DFT results

DFT-PBE gives PbGe3S2Se2 (space group No. 44) a computed band gap of 0.4 eV.

DFT (LDA) predicts that InTe (indium monotelluride) (space group No. 194) (-3.6% (0001) biaxial strain) has a computed band gap of 0.3 eV. In experiments on InTe (P63/mmc), the band gap is 1.8 eV (film, 2 layers, scanning tunnelling spectroscopy).

HSE06+D3(BJ)-ATM gives the yttrium indium aluminum nitride Y6InAlN8 (space group No. 12) (+1.5% [100] uniaxial strain, lateral dimensions fixed) a computed band gap of 1.7 eV.

HSE06@PBE predicts that Mg3Zn2CdS3Se3 (space group No. 157) (+2.4% [0001] uniaxial strain, lateral dimensions fixed) has a computed band gap of 2.7 eV.